Calculated properties

crystal	symmetry	case	method	remark	result	expt.
Fe<sub>3</sub>CoNi<sub>12</sub>	Amm2	-	DFT-PBEsol	-	formation energy -0.05 eV atom⁻¹	-
MgLa<sub>2</sub>YO	P4/mmm	Y<sub>Mg</sub><sup>×</sup>, 40-site supercell	hybrid DFT (HSE06)	-	mean density of states in a window of roughly ±0.4 eV centred on E<sub>F</sub> 0.671 states/eV per atom	-
Nb<sub>5</sub>C<sub>2</sub>	C2/c	-	PET-OMAD-S (machine-learned potential)	without LO-TO splitting	highest-frequency Γ mode without LO–TO splitting 650 1/cm	-
post-perovskite MgGeO3	Cmcm	Ir substituting for Mg, 1 in 6	DD-r2SCANH	doubtful	computed widest gap in the density of states around E<sub>F</sub> 2.642 eV	undoped MgGeO3 (Pbca): optical gap = 5.68 eV (polycrystal, 295 K, diffuse reflectance)
TaTe<sub>2</sub>H	R3m	Bi<sub>Te</sub> (site 2 of 2), substitution level 1/32	rVV10	-	substitutional energy 1.59 eV	-
Ta<sub>5</sub>W<sub>4</sub>Pt (101) surface	P4/mmm	12.7 Å thick	DFT (LDA)	-	mean density of states in a window of roughly ±0.2 eV centred on E<sub>F</sub> 0.794 states/eV per atom	-
NbSn<sub>3</sub>S<sub>7</sub>Se	P3m1	Bi<sub>Sn</sub> (site 3 of 3), substitution level 1/9	r2SCAN+SOC	-	mean density of states in a window of roughly ±0.4 eV centred on E<sub>F</sub> 0.229 states/eV per atom	-
Sc<sub>2</sub>ZrO (10-10) surface	P6<sub>3</sub>/mmc	8.2 Å thick	hybrid DFT (HSE06)	-	mean density of states in a window of roughly ±0.2 eV centred on E<sub>F</sub> 0.747 states/eV per atom	-
ZrV<sub>2</sub>Ru<sub>3</sub> (110) surface	P4/mmm	8.4 Å thick	DFT (LDA)	doubtful: it includes the strain energy of another functional's geometry	surface energy γ 3.01 J/m²	-
elemental rhodium (0001) surface	R-3m	6.5 Å thick	DFT-PBEsol	-	WF 5.20 eV	Rh (Fm-3m): work function = 4.98 eV (thermionic emission)
Pt<sub>5</sub>PdCu<sub>6</sub>	P2/m	Al<sub>Pt</sub> (next to 8 Cu and 4 Pt), substitution level 1/10	DFT (r2SCAN)	-	mean density of states in a window of roughly ±0.4 eV centred on E<sub>F</sub> 0.672 states/eV per atom	-
MoRu<sub>2</sub>Si	P4/mmm	Vac<sub>Mo</sub><sup>×</sup>, 32-atom cell, μ<sub>i</sub> = μ<sub>i</sub>(pure element)	PET-OMat-S (machine-learned potential)	-	defect formation enthalpy ΔH<sub>f</sub> 2.47 eV	-
monoclinic yttrium orthoniobate	-	Zn<sub>Nb</sub>, substitution level 1/4	PBEsol+U	-	cell spin magnetic moment 3 Bohr magnetons; largest local spin magnetic moment μ<sub>spin</sub> 0.672 Bohr magnetons	-
Ag<sub>2</sub>In<sub>2</sub>SeTe<sub>3</sub>	C2	Sb<sub>Te</sub> (site 1 of 2), substitution level 1/12	hybrid DFT (HSE06)	-	computed widest gap in the density of states around E<sub>F</sub> 0.632 eV; computed gap between the highest occupied and lowest unoccupied levels 0.000 eV	-
ordered HfTe<sub>1.25</sub>S<sub>0.75</sub>	Cm	-	r2SCAN+D3(BJ)	-	mass per unit volume 7.109 g/cm3; average nearest-neighbor distance 2.675 angstrom; a-axis lattice constant 13.25 angstrom; unit cell dimension b 7.653 angstrom; unit cell dimension c 6.680 angstrom; ∠(a, c) of the conventional cell 92.80 °	-
ordered MgS<sub>0.2</sub>Se<sub>0.8</sub> (010) surface	Immm	10.8 Å thick	vdW-DF	doubtful: it includes the strain energy of another functional's geometry	surface energy γ 0.40 J/m²	-